Computed values

r2SCAN+rVV10 predicts that Au2SbAsTe2 in P21/c has a density of 8.97 g cm⁻³, an energy relative to competing phases of 5 meV per atom and an energy of cohesion of 3.13 eV/atom.

r2SCAN+U gives layered LiCoO2 in R-3m a shear modulus μ of 105 GPa and a Young's modulus of 260 GPa. Experimentally, LiCoO2 (R-3m) has a shear modulus of 80 GPa (pulse-echo ultrasound) and a Young's modulus of 198 GPa (pulse-echo ultrasound).

r2SCAN with the gap of VASP's r2SCAN, with independent particles gives Pd6Ga2O9 in F222 (gap: own, wavelength: 193, period: 100, width: 30, height: 150) a thin-film refractive index (n) at λ = 193 nm of 1.70 and a 193 nm k value of the film of 1.59.

r2SCAN with independent particles and HSE06's gap, at long wavelengths predicts that Ga8Ge2As8H9Cl8F in P3m1 has a long-wavelength birefringence in the independent-particle approximation of 0.470 and an independent-particle refractive index in the long-wavelength limit of 2.34.

r2SCAN+rVV10 gives TiMo2 in P-3m1 a total magnetic moment per atom of 0.0 μ_B/atom.

r2SCAN+U predicts that SrFeO4 in I41/a has a cell volume per atom of 14 Å^3/atom.

r²SCAN predicts that KNa2PO4 in P-421c (remark: without LO-TO splitting) has an ω_max(Γ) of 1076 cm^-1.

r²SCAN predicts that HfSi2O3N2 in Pbam has a cell volume per atom of 12 Å^3/atom.

r2SCAN+rVV10 gives the (221) ordered Cd0.375Zn0.625Br2 surface in P2/m a γ_surf of 0.2 J/m2.

r²SCAN predicts that Fe2Pd in P4/nmm (remark: the magnetic order is undecided) has a total magnetic moment per atom of 0.0 μ_B/atom.

perturbation theory (r2SCAN) gives Zn2BiSb3 in P21/c a high-frequency dielectric constant ε_∞ used in the AMSET calculation of 15.9.

HSE06 predicts that ordered Ba0.25Sr0.75HfGeO5 in P2 (temperature: 300) has a lattice part of the thermal conductivity parallel to c at room temperature (Boltzmann transport theory, HSE06 hybrid DFT) of 1.97 W/m·K.

r²SCAN predicts that the (30-1) BaZnI4 surface in P21/c has a γ_surf of 0.1 J/m2.

r²SCAN gives Sr2TeF2 in I4/mmm a splitting between the lowest and next conduction bands at the conduction band minimum of 0.60 eV, a closest approach in energy of the top valence band to the next lower band around the VBM of 1.20 eV, an effective hole mass m_h* along the direction of smallest mass of 0.44 m_e, a splitting between the spin-up and spin-down valence band maxima of 0.00 eV and a separation ΔE between the top valence band and the next lower band at the hole band edge of 1.30 eV.

r2SCAN+rVV10 gives ordered Mg0.5Zn0.5Te0.5Se0.5 in R3m a shear modulus μ of 20 GPa and a Young's modulus of 53 GPa.

r²SCAN gives Ba12Hf6Zr5TiO36 in P-3m1 (remark: without LO-TO splitting) an ω_max(Γ) of 815 cm^-1.

HSE06 predicts that half-Heusler ScNiSb has an enthalpy of formation of -1.1 eV/atom.

r2SCAN+rVV10 gives Sc3SiB5 in P-62m an enthalpy of formation of -0.8 eV/atom.

r²SCAN gives the (110) surface of La2ScAlO6 in P21/c a γ_surf of 1.4 J/m2.

r²SCAN gives Li3BaYMg2Sb4 in P3m1 a total magnetic moment per atom of 0.0 μ_B/atom.

HSE06 predicts that SiS2 in Pna21 has a theoretical band gap E_g of 4.2 eV.

r2SCAN+rVV10 gives ordered AlAs0.25P0.75 in P63mc a theoretical band gap E_g of 2.1 eV.

r2SCAN+rVV10, from the optical spectrum gives 6R-TaS2 in R3m a free-carrier plasma frequency ω_p of 3.14 eV. Experimentally, TaS2 (P63/mmc) has a plasma energy of 2.98 eV (roughly, in the basal plane, from the integrated optical conductivity, on a single crystal).

r2SCAN, with independent particles gives LiMo3O6 in P6322 a 365 nm k value of the film of 0.80 and a thin-film refractive index (n) at λ = 365 nm of 3.30.

r2SCAN, with independent particles predicts that Ni2MnS3 in Imm2 has a 193 nm k value of the film of 1.09 and a thin-film refractive index (n) at λ = 193 nm of 2.00.

HSE06+D3 gives SOF2 in P21/c a total magnetic moment per atom of 0.0 μ_B/atom.

AMSET without the carriers' screening of phonons (r2SCAN's bands fitted to HSE06's, with spin-orbit coupling) predicts that Cd2Se3S in P21 (temperature: 600, bands: hse06, carriers: holes, doping: 19) has a hole mobility at 600 K (AMSET) of 17 cm²/(V s), a hole mobility μ_h at 600 K along the second-highest-mobility axis (AMSET) of 17 cm²/(V s), a polar optical phonon (POP) fraction of intrinsic hole scattering at 600 K of 98 %, an intrinsic hole–polar-phonon scattering rate at 600 K of 186.4 per ps, a μ_p from AMSET at 600 K and 10¹⁹ holes/cm³ of 16 cm²/(V s) and an AMSET electrical conductivity at 600 K for a hole concentration of 10¹⁹ cm⁻³ of 26 S/cm.

r²SCAN gives the (100) ZrW2O8 surface in P213 (remark: perhaps lowered by a distortion) a γ_surf of 0.6 J/m2.

r²SCAN predicts that Cu2BeSiS4 in I-4 has a bulk modulus B_0 of 94 GPa.

HSE06 with spin-orbit coupling where it matters, averaged at 300 K, over all directions gives Sr3SnO4 in I-43m (carriers: holes) an avg. m_h* at the HSE06 level of 0.73 m_e.

r²SCAN gives ordered Ga0.5Al0.5F3 in R32 a lattice contribution to the thermal conductivity along a at room temperature (Boltzmann transport, r2SCAN functional) of 8.04 W/m·K, a lattice thermal conductivity along the b axis at room temperature (BTE, r2SCAN) of 8.04 W/m·K, a lattice contribution to the c-axis thermal conductivity at room temperature from Boltzmann transport theory at the r2SCAN level of 10.83 W/m·K, a phonon mean free path at 50% cumulative lattice thermal conductivity at room temperature (BTE, r2SCAN) of 33.1 nm, a r2SCAN-BTE orientationally averaged lattice thermal conductivity at room temperature in the isotopically pure limit of 8.98 W/m·K and a four-phonon contribution to the total scattering rate of heat-carrying phonons at room temperature (BTE, r2SCAN) of 6.0 %.

an independent-particle absorption spectrum (r2SCAN, shifted to HSE06's gap) gives AgUS3 in R3c a theoretical absorption onset relative to the band gap of 0.02 eV, a birefringence at 589 nm of 0.191 and an index of refraction n for 589 nm light of 2.83.